With PET-OMAD-S+D3(BJ) (machine-learned potential), we obtain for SrCaTiSnO6 (Pmmm, orthorhombic) (at 2.5 GPa) a V/N of 12.0 Å³/atom.
Calculations on ordered PbGe2.5Si2.5 (P3m1, trigonal) with r2SCAN yield a V/N of 24.2 Å³/atom.
With PBEsol, we obtain for L12 Fe3Pt (Pm-3m, cubic) (+2.4% biaxial strain in the (001) plane) a V/N of 12.6 Å³/atom. Measurements on unstrained Fe3Pt (Pm-3m) find a volume of 14.49 Å³/atom (diffraction).
Calculations on InGaAlP3 (P3m1, trigonal) with PET-MAD-S 1.6 (machine-learned potential) yield a V/N of 22.1 Å³/atom.